First-principles data

titanium digermanide (TiGe2) (space group I4/mmm) was studied in GGA-PBEsol, where its density of states within about 0.2 eV of the Fermi level equals 0.870 states/eV per atom, its mean Fermi velocity equals 4.339 10⁵ m/s and its energy relative to the Fddd structure equals 173.6 meV/atom.

NiAs-type CrTe (space group P63/mmc) was studied in r²SCAN, where its density of states within about 0.2 eV of the Fermi level equals 0.353 states/eV per atom, its spin polarisation near the Fermi level equals 95.69 % and its largest spin moment on one atom equals 3.841 μB. Measurements on it find an ordered moment of 2.45 μB (NiAs type, for Cr).

VHfCN (space group R3m) (-1% uniaxial strain along [1-100]) was studied in GGA-PBEsol, where its density of states within about 0.2 eV of the Fermi level equals 0.430 states/eV per atom, its mean Fermi velocity equals 4.145 10⁵ m/s, its energy relative to the unstrained cell equals 1.481 meV/atom and its uniaxial stress, positive in tension equals -4.595 GPa.

Within SCAN, TiBiAl2O6 (space group R32) is found to have a density of states within about 0.2 eV of the Fermi level of 0.293 states/eV per atom, a spin polarisation near the Fermi level of 100 % and a largest spin moment on one atom of 0.972 μB.

ErNi2B2C (space group I4/mmm) was studied in GGA-PBEsol (remark: doubtful), where its density of states within about 0.2 eV of the Fermi level equals 1.542 states/eV per atom and its spin polarisation near the Fermi level equals -81.78 %.

Within GGA-PBE, KPdIn (space group F-43m) (at 1.5 GPa) is found to have a density of states within about 0.2 eV of the Fermi level of 0.519 states/eV per atom and a mean Fermi velocity of 5.115 10⁵ m/s.

Within GGA-PBEsol, PtPdSi2 (space group Pmc21) (+3.6% biaxial strain in the (010) plane) is found to have a density of states within about 0.2 eV of the Fermi level of 0.255 states/eV per atom.

A sheet of LuNbSe6 was studied in WC, where its density of states within about 0.2 eV of the Fermi level equals 0.247 states/eV per atom.

NaCd (space group Pmmn) was studied in PBE+D3, where its density of states within about 0.2 eV of the Fermi level equals 0.389 states/eV per atom.

CrVN2Cl2 (space group P-6m2) was studied in rev-vdW-DF2 (remark: not the ground state), where its density of states within about 0.2 eV of the Fermi level equals 0.681 states/eV per atom, its spin polarisation near the Fermi level equals 79.41 % and its largest spin moment on one atom equals 3.536 μB.

PbC (space group R-3m) was studied in GGA-PBEsol, where its density of states within about 0.2 eV of the Fermi level equals 0.334 states/eV per atom and its mean Fermi velocity equals 7.958 10⁵ m/s.

Within LAK, cubic perovskite CaCoO3 is found to have a density of states within about 0.2 eV of the Fermi level of 0.540 states/eV per atom, a spin polarisation near the Fermi level of -69.80 % and a largest spin moment on one atom of 2.234 μB.

VSSe (space group P-6m2) (+2% equibiaxial strain in (0001), other strain components zero) was studied in GGA-PBE, where its density of states within about 0.2 eV of the Fermi level equals 0.474 states/eV per atom, its spin polarisation near the Fermi level equals -37.35 % and its largest spin moment on one atom equals 0.734 μB.

Within vdW-DF-cx, TiNbRu4 (space group F-43m) is found to have a density of states within about 0.2 eV of the Fermi level of 1.140 states/eV per atom.

Within RPBE, ordered Zr0.5Ti0.5Si (space group Pmn21) (+1% equibiaxial strain in (001), other strain components zero) is found to have a density of states within about 0.2 eV of the Fermi level of 0.302 states/eV per atom.

Within GGA-PBEsol, gallium-I (+2.4% uniaxial deformation along [010], cell otherwise fixed) is found to have a density of states within about 0.2 eV of the Fermi level of 0.206 states/eV per atom and a uniaxial stress, positive in tension of 2.909 GPa.

HfZrN2 (space group Pmmn) (+2% biaxial strain in the (001) plane, other dimensions held) was studied in GGA-PBE, where its density of states within about 0.2 eV of the Fermi level equals 0.291 states/eV per atom, its energy relative to the unstrained cell equals 17.26 meV/atom and its mean in-plane stress, positive in tension equals 11.35 GPa.

Within GGA-PBEsol, W2PtAl5 (space group P4/mmm) (on the lattice of W2NiAl5) is found to have a density of states within about 0.2 eV of the Fermi level of 0.478 states/eV per atom.

Within MS2, silver (Ag) (space group C2/m) (-1.2% equibiaxial strain in (001)) is found to have a density of states within about 0.2 eV of the Fermi level of 0.270 states/eV per atom and a mean Fermi velocity of 14.03 10⁵ m/s.

SnHfGe2 (space group P-4m2) was studied in LDA (remark: doubtful), where its density of states within about 0.2 eV of the Fermi level equals 0.225 states/eV per atom.

Within GGA-PBEsol, L10 NiFe (space group P4/mmm) (+1.5% uniaxial strain along [001]) is found to have a density of states within about 0.2 eV of the Fermi level of 0.646 states/eV per atom, a mean Fermi velocity of 4.622 10⁵ m/s, a spin polarisation near the Fermi level of -41.69 % and a largest spin moment on one atom of 2.680 μB. Experimentally, unstrained NiFe (alloy, Fm-3m) has an ordered moment of 2.6 μB (for Fe, neutron diffuse scattering).

Within GGA-PBEsol, NiWMo2 (space group Cmm2) is found to have a density of states within about 0.2 eV of the Fermi level of 0.779 states/eV per atom and a mean Fermi velocity of 4.662 10⁵ m/s.

Li2PbNAs (space group P4/mmm) (+1% equibiaxial strain in (001)) was studied in WC, where its density of states within about 0.2 eV of the Fermi level equals 0.596 states/eV per atom.

Within r²SCAN, HfMo3N4 (space group P-3m1) is found to have a density of states within about 0.2 eV of the Fermi level of 0.355 states/eV per atom.